At the PBEsol level, Eu2MgH6 in P-3m1 shows a formation enthalpy of -0.53 eV atom⁻¹.
According to PBEsol, hcp Pd has a lowest zone-center optical phonon frequency (negative if imaginary) of 71.51 cm^-1.
At the PET-OMat-S (machine-learned potential) level, L12 Ni3In shows a mean atomic volume of 13.0 Å³ per atom.
According to PBEsol, 6H-ZnS in P63mc (remark: without LO-TO splitting) has an ω_max(Γ) of 339 cm^-1. Measurements on ZnS (F-43m) find a highest zone-centre phonon of 278 cm⁻¹ (at 16 K, by Raman scattering).